DFT results

| Compound | Symmetry | Case | lab value | Method | Remark | Result |
|---|---|---|---|---|---|---|
| Fe3Co3LiGe4 | No. 160 | - | - | PET-OMat-S (machine-learned potential) | - | elastic constant C44 52.72 GPa; Poisson's ratio (Hill average) 0.284; longitudinal speed of sound in a polycrystal 5.472 km/s; transverse speed of sound in a polycrystal 3.005 km/s; elastic Debye temperature 428.7 K |
| InGaAlP3 | P3m1 | - | - | PET-OMat-S (machine-learned potential) | - | elastic constant C44 35.97 GPa; Poisson's ratio (Hill average) 0.261; Vickers hardness (empirical estimate) 6.085 GPa; longitudinal speed of sound in a polycrystal 5.786 km/s; transverse speed of sound in a polycrystal 3.291 km/s; elastic Debye temperature 385.0 K |
| Cu | - | - | C44 75 GPa (cubic, single crystal, 298 K) | r2SCAN | - | elastic constant C44 91.93 GPa |
| Bi2Te3 | No. 166 | external pressure of 4.5 GPa | Bi2Te3 (R-3m) at ambient pressure: C44 25 GPa (Brillouin scattering near the c axis) | SevenNet-0+D3(BJ) (machine-learned potential) | - | elastic constant C44 31.95 GPa |
| PtCu2Co2 | R3m | - | - | PET-OMat-S (machine-learned potential) | - | elastic constant C44 59.84 GPa; Poisson's ratio (Hill average) 0.311; longitudinal speed of sound in a polycrystal 4.888 km/s; transverse speed of sound in a polycrystal 2.559 km/s; elastic Debye temperature 367.1 K |
| delafossite CuGaO2 | R-3m | - | - | PET-MAD-S 1.6 (machine-learned potential) | - | elastic constant C44 36.04 GPa; Poisson's ratio (Hill average) 0.322; longitudinal speed of sound in a polycrystal 6.417 km/s; transverse speed of sound in a polycrystal 3.288 km/s; elastic Debye temperature 494.5 K |
| BiCaLi | No. 216 | - | - | PBEsol | - | elastic constant C44 12.11 GPa; Poisson's ratio (Hill average) 0.300; longitudinal speed of sound in a polycrystal 3.196 km/s; transverse speed of sound in a polycrystal 1.709 km/s; elastic Debye temperature 181.7 K |
| YInN2 | P4/mmm | - | - | r2SCAN | - | elastic constant C44 117.8 GPa; Poisson's ratio (Hill average) 0.230; longitudinal speed of sound in a polycrystal 6.739 km/s; transverse speed of sound in a polycrystal 3.992 km/s; elastic Debye temperature 549.4 K |
| Al3GaAs3P | No. 160 | - | - | GFN1-xTB (tight binding) | - | elastic constant C44 26.78 GPa; Poisson's ratio (Hill average) 0.294; Vickers hardness (empirical estimate) 4.694 GPa; longitudinal speed of sound in a polycrystal 5.276 km/s; transverse speed of sound in a polycrystal 2.852 km/s; elastic Debye temperature 337.8 K |
| TaTiBa2O6 | No. 123 | - | - | SevenNet-l3i5 (machine-learned potential) | - | elastic constant C44 85.71 GPa |
| YBr | P-3m1 | - | - | rVV10 | doubtful: the cell is unstable against strain in DFT | elastic constant C44 6.63 GPa; Poisson's ratio (Hill average) 0.350 |
| ZnCdS2 | No. 156 | - | - | PET-OMAD-S (machine-learned potential) | - | elastic constant C44 20.89 GPa; Poisson's ratio (Hill average) 0.339; longitudinal speed of sound in a polycrystal 4.622 km/s; transverse speed of sound in a polycrystal 2.282 km/s; elastic Debye temperature 272.6 K |
| La2FeAlO6 | R-3 | - | - | PET-OMat-S (machine-learned potential) | - | elastic constant C44 89.16 GPa |
| In3Sn | I4/mmm | - | - | PET-OMat-S (machine-learned potential) | - | elastic constant C44 9.89 GPa; Poisson's ratio (Hill average) 0.438 |
| MgNi2Ga | Fm-3m | - | - | r2SCAN | - | elastic constant C44 96.96 GPa; Poisson's ratio (Hill average) 0.351 |
| face-centered cubic Pm | - | - | - | PBE | - | elastic constant C44 30.59 GPa; Poisson's ratio (Hill average) 0.251; longitudinal speed of sound in a polycrystal 3.066 km/s; transverse speed of sound in a polycrystal 1.767 km/s; elastic Debye temperature 180.1 K |